HSE06 predicts that KBrF (I4/mmm, No. 139) has a calculated min. direct gap of 3.37 eV.
HSE06 predicts that Li₂SiF₆ (P31c, No. 159) has a calculated min. direct gap of 10.69 eV, a density of 2.77 g/cm³ and an E_compound − E_competing phases of 35 meV/atom. As measured, Li2SiF6 (hexagonal, P321) has a density of 2.8 g/cm³.
HSE06 gives CsPaTe₃ (P6₃/mmc, No. 194) a calculated min. direct gap of 0.27 eV.
HSE06 predicts that Ag₂AuAsS₄ (Pmn2₁, No. 31) has a calculated min. direct gap of 1.67 eV.
HSE06 gives M'-LuTaO4 (P2/c) a calculated min. direct gap of 6.09 eV.
PBE predicts that Ag₂MoS₄ (I4̄2m, No. 121) has a calculated min. direct gap of 1.22 eV.
HSE06 predicts that CsRbS₂ (Imm2, No. 44) has a calculated min. direct gap of 2.97 eV.
HSEsol predicts that BaAg₄Te₃ (P4/mmm, No. 123) has a calculated min. direct gap of 0.98 eV, a density of 7.40 g/cm³ and an E_compound − E_competing phases of 38 meV/atom.
r2SCAN+rVV10 gives Li₂Mo₃N₂S₄ (Cm, No. 8) a calculated min. direct gap of 1.23 eV.
PBE gives BaF₂ (P2₁, No. 4) a calculated min. direct gap of 6.14 eV. In experiments on BaF2 (Fm-3m), the smallest direct gap is 11.0 eV (far-UV reflectance).
HSE06 gives OsO₃F₂ (Ima2, No. 46) a calculated min. direct gap of 3.75 eV.
HSE06 predicts that CsLi₂Bi (Pmmn, No. 59) has a calculated min. direct gap of 0.90 eV.
r2SCAN+rVV10 predicts that Ca₃Fe₂O₅Br₂ (Cmmm, No. 65) has a calculated min. direct gap of 1.75 eV.
PBE+U predicts that Sr₂CoMoO₆ (C2/m, No. 12) has a calculated min. direct gap of 1.94 eV.
HSE06 gives CsRbTl₂F₄ (I4/mmm, No. 139) a calculated min. direct gap of 3.71 eV.
HSE06 predicts that K₂(N₃)Br (P4/mbm, No. 127) has a calculated min. direct gap of 5.06 eV.